{"formula": "ScYO3", "sg": "R-3", "case": "on the lattice of ScInO3", "xc": "LDA", "mean nearest-neighbour distance [Å]": 2.040, "average of the 6 shortest interatomic distances from the Y site [Å]": 2.215}
{"formula": "antifluorite Li2Se", "sg": "Fm-3m", "lab value": "volume = 18.05 Å³/atom (diffraction)", "xc": "PBE+D3", "volume per atom [A^3/atom]": 17}
{"formula": "Ca1 Mg2 Sb2", "sg": "P-3m1", "lab value": "volume = 28.51 Å³/atom (diffraction)", "xc": "GGA-PBEsol", "volume per atom [A^3/atom]": 28}
{"formula": "C2 Nb1 W1", "sg": "R-3m", "xc": "SCAN", "DOS near EF (about ±0.2 eV) [states/eV per atom]": 0.423}
{"formula": "WMoSeTe2S", "sg": "P3m1", "case": "+1% biaxial strain in the (0001) plane", "xc": "r²SCAN", "directional harmonic mean hole mass ⟨1/mh*⟩⁻¹ [m₀]": 0.910}
{"formula": "Al2 Cd2 Ga1 In1 O8", "sg": "Pm", "xc": "GGA-PBE", "volume per atom [A^3/atom]": 12}
{"formula": "RuFe", "sg": "Pm-3m", "xc": "PET-OMat-S (machine-learned potential)", "polycrystalline P-wave velocity [km s⁻¹]": 5.541, "transverse acoustic velocity vT in polycrystalline form [km s⁻¹]": 3.034, "θD^el [K]": 428.7}
{"formula": "C3 Ge1 Si4", "sg": "Pm", "case": "ε_biax = -1% in the (001) plane", "xc": "GGA-PBEsol", "largest Si–ligand distance in the first coordination shell [Å]": 2.276, "lattice strain Δd/d0 of the (001) planes [%]": 0.781}
{"formula": "orthorhombic Ni2Ge", "case": "ε_biax = -1% in the (100) plane", "xc": "WC", "DOS near EF (about ±0.4 eV) [states/eV per atom]": 0.469, "ΔE vs. the undeformed cell [meV atom⁻¹]": 2.306, "average in-plane stress (tensile positive) [GPa]": -3.290}
{"formula": "Al3 B5 Ge1", "sg": "Amm2", "xc": "GGA-PBE", "ΔEf [eV atom⁻¹]": 0.3}
{"formula": "Cr1 O5 Si1 Sr1", "sg": "C2/c", "xc": "PBE+U", "a [Å]": 6.728, "length of lattice vector b [Å]": 8.953, "unit-cell parameter c [Å]": 7.068, "conventional unit-cell parameter β [°]": 113.9}
{"formula": "C4 Hf3 N1 Zr2", "sg": "Cm", "xc": "PET-OMat-S (machine-learned potential)", "frequency of the lowest Γ-point optical mode (negative values denote imaginary frequencies) [cm-1]": 119.2}